Computed values

r2SCAN meta-GGA run on ScPt2Be in P4/mmm finished: atomic volume = 14.2 Å³ per atom
r2SCAN+U run on LaMn2TaO6 in P21 finished: maximum local moment m_max = 4.18 Bohr magnetons, μ_0M_s = 0.00 T, E(lowest non-FM order) − E(FM) = -25 meV per magnetic atom
DFT (PBE) run on Li2CaGe in Fm-3m finished: net magnetic moment μ = 0.00 μ_B/atom
r2SCAN meta-GGA run on ordered In0.75Ga0.25S in Cm finished: volumetric mass density = 4.30 g/cm^3, ΔE vs. competing phases = 13 meV/atom, cohesive energy = 3.44 eV per atom
r2SCAN+rVV10 run on RbLu2F7 in Imma finished: net magnetic moment μ = 0.00 μ_B/atom
r2SCAN meta-GGA run on BaMnRuAs2 in P4/mmm finished: net magnetic moment μ = 0.00 μ_B/atom
r2SCAN meta-GGA run on Mn5C2 in C2/c finished: volumetric mass density = 6.85 g/cm^3, ΔE vs. competing phases = 78 meV/atom, cohesive energy = 4.48 eV per atom, total DOS at the Fermi energy = 0.37 per eV per atom [measured: density = 7.36 g/cm³ (X-ray)]
r2SCAN+rVV10 run on AgTaCl8 in P2/c finished: maximum local moment m_max = 0.60 Bohr magnetons, μ_0M_s = 0.00 T, E(lowest non-FM order) − E(FM) = -13 meV per magnetic atom
r2SCAN meta-GGA run on GaNbO4 (gallium niobate) in P-421m finished: formation energy per atom = -2.52 eV per atom
GW (G0W0@HSE06) run on cubic CsSnCl3 in Pm-3m finished: computed band-gap energy = 2.04 eV [measured: optical gap = 2.83 eV (at room temperature, by diffuse reflectance, on a powder)]
r2SCAN+rVV10 run on Pb2GeS4 in P21/c finished: volumetric mass density = 5.84 g/cm^3, ΔE vs. competing phases = 13 meV/atom, cohesive energy = 3.80 eV per atom
HSE06 hybrid DFT run on CrCl3 in R-3c finished: computed band-gap energy = 2.51 eV [measured: CrCl3 (monoclinic layered, C2/m): optical gap = 3.1 eV (optical transmission)]
r2SCAN meta-GGA run on GdOs2CP in Cmcm finished: formation energy per atom = -0.56 eV per atom
r2SCAN meta-GGA run on Rb2NaOsO6 in P4mm finished: formation energy per atom = -1.33 eV per atom
DFT (PBE) run on Bi2O5 in C2/c, spin-restricted finished: atomic volume = 14.2 Å³ per atom
r2SCAN meta-GGA run on Ru2MnIn in Fm-3m finished: net magnetic moment μ = 0.00 μ_B/atom
DFT (PBE) run on ordered RbK0.5Na0.5O in Ibam finished: net magnetic moment μ = 0.00 μ_B/atom
r2SCAN meta-GGA run on LiPN2 in Pna21 finished: formation energy per atom = -0.96 eV per atom
r2SCAN+rVV10 run on YTi6Cl16 in Pnnm finished: formation energy per atom = -2.02 eV per atom
DFT (PBE) run on Co9O in P-3m1 finished: maximum local moment m_max = 1.79 Bohr magnetons, μ_0M_s = 1.41 T, spin polarization ratio at the Fermi energy (absolute value) = 59 %, E(lowest non-FM order) − E(FM) = 31 meV per magnetic atom
HSE06 hybrid DFT run on MgIn2Te4 in I-42m finished: computed minimum direct band gap = 1.53 eV, volumetric mass density = 5.05 g/cm^3, ΔE vs. competing phases = -17 meV/atom [measured: density = 5.39 g/cm³ (β-Cu2HgI4 type)]
r2SCAN+U run on MnSeO3 (manganese selenite) in P21/c finished: atomic volume = 15.0 Å³ per atom [measured: volume = 14.76 Å³/atom (293 K, diffraction)]
r2SCAN meta-GGA run on SrLaNi10 in P6/mmm finished: volumetric mass density = 8.02 g/cm^3, ΔE vs. competing phases = 19 meV/atom, cohesive energy = 4.46 eV per atom, total DOS at the Fermi energy = 0.74 per eV per atom
DFT (PBE) run on NaCa4Sb3 in I4/mcm finished: atomic volume = 30.8 Å³ per atom